Simulation summary

1. ordered WS1.5Se0.5, sheet, lattice fixed to that of Ti2S3Se: HSE06 (remark: doubtful) electron affinity 4.17 eV
2. HfO6Sr2Zr (P4/mmm), P = 10 GPa: SevenNet-l3i5 (machine-learned potential) volume 13.7 Å³ per atom
3. AlCuNiRu (P4mm), -1% [001] uniaxial strain: GGA-PBE density of states within about 0.2 eV of the Fermi level 0.980 states/eV per atom, mean Fermi velocity 2.607 10⁵ m/s
4. HgMg7Se6Te2 (Amm2): PBE+D3(BJ)+U theoretical band gap 1.49 eV
5. MoReS3Se, sheet, uniaxially strained by +1.5% along a shortest lattice vector, transverse dimensions unchanged: GGA-PBEsol (remark: doubtful) work function 4.56 eV
6. CdHgTe5Zn3 (Cm), Cm atomic arrangement with 33% mixed pairs: GGA-PBE theoretical band gap 0.67 eV
7. CrNbCSi (R3m): AM05 net magnetic moment 0.10 μB per atom
8. C2HfSi (Pmm2): r²SCAN density of states within about 0.2 eV of the Fermi level 0.343 states/eV per atom, mean Fermi velocity 6.227 10⁵ m/s
9. BaMnSb2 (I4/mmm), -2.4% equibiaxial strain in (001): MACE-MPA-0 (machine-learned potential) (remark: not the ground state) energy relative to the unstrained cell 7.180 meV/atom, mean in-plane stress, positive in tension -1.599 GPa
10. 1T-palladium ditelluride: r2SCAN+rVV10 volume 24.6 Å³ per atom [experiment: volume 23.90 Å³/atom (113 K, diffraction)]
11. Si4TaZr (P2): PBEsol+SOC density of states within about 0.4 eV of the Fermi level 0.260 states/eV per atom
12. AlAsInSb (Pmm2), +1.5% equibiaxial strain in (100): GGA-PBE volume 30.3 Å³ per atom
13. GeSiO4 (P21/c), +1.5% uniaxial strain along [001], other dimensions held: GGA-PBEsol mean distance to the nearest neighbour 1.795 Å, shortest distance from Si to its first shell of neighbours 1.760 Å, longest distance from Si to its first shell of neighbours 1.855 Å
14. HfN2W (P-6m2), +3% equibiaxial strain in (0001): r²SCAN density of states within about 0.2 eV of the Fermi level 0.328 states/eV per atom, mean Fermi velocity 3.138 10⁵ m/s, mean in-plane stress, positive in tension 15.80 GPa
15. GaInN6Sc4 (C2/m): GGA-PBEsol theoretical band gap 0.95 eV
16. Ba2NbO6Ru (P4/mmm): LDA (VWN) net magnetic moment 0.00 μB per atom
17. Al2CuTi (R3m): PET-OMat-S (machine-learned potential) volume 15.3 Å³ per atom
18. PbSn (I-4m2), P = 2 GPa: GGA-PBE volume 29.6 Å³ per atom
19. SbAlSe2Te (R3m): PBE+D3(BJ) shear modulus (Hill average) 17.91 GPa, Young's modulus (Hill average) 46.39 GPa, elastic constant C11 81.15 GPa, elastic constant C12 37.11 GPa, elastic constant C13 20.26 GPa
20. cesium titanium(IV) chloride (Fm-3m): GGA-PBE theoretical smallest direct gap 2.245 eV
21. delafossite AlAuO2 (R-3m): r²SCAN mean electron effective mass 0.54 electron masses
22. CsCl-type lithium auride (Pm-3m): GGA-PBE density 11.12 g/cm³, mean distance to the nearest neighbour 2.704 Å, lattice constant a 3.123 Å, mean distance from the Au site to its 8 nearest neighbours 2.704 Å
23. beta-carborundum, -2% equibiaxial strain in (111): HSE06 theoretical band gap 2.24 eV [experiment: unstrained SiC (β (cubic, diamond-type), F-43m): band gap 2.2 eV]
24. zirconium chloronitride, sheet, in-plane strain: -1.2%, biaxial: HSE06@PBE theoretical band gap 3.27 eV
25. Cl4PbSn (R-3m): PBE0@PBE theoretical smallest direct gap 4.819 eV
26. Co3Pt3PdZn (P4mm): MACE-MPA-0 (machine-learned potential) lowest optical phonon at the zone centre (negative if imaginary) 55.15 cm⁻¹
27. Al3As2Sb (P3m1), +1.5% [0001] uniaxial strain: GGA-PBEsol energy relative to the unstrained cell 1.912 meV/atom, uniaxial stress, positive in tension 1.666 GPa
28. Al (Fm-3m), at 4.5 GPa: EAM (force field) volume 15.7 Å³ per atom [experiment: Al (Fm-3m) at ambient pressure: volume 16.60 Å³/atom (diffraction)]
29. Cr2MnO9Sr3 (P63/mmc): PBE+U volume 12.0 Å³ per atom
30. cubic perovskite strontium titanium oxide, +2% (110) biaxial strain, out-of-plane dimension fixed: GW (G0W0@PBE) theoretical smallest direct gap 3.364 eV [experiment: unstrained SrTiO3 (cubic perovskite, Pm-3m): smallest direct gap 3.75 eV]
31. zinc-blende copper monobromide, -1% equibiaxial strain in (111): GGA-PBE (remark: doubtful) mean in-plane stress, positive in tension -0.605 GPa
32. ordered In0.25Ga0.75Se (P3m1): PBE+D3(BJ) volume 25.6 Å³ per atom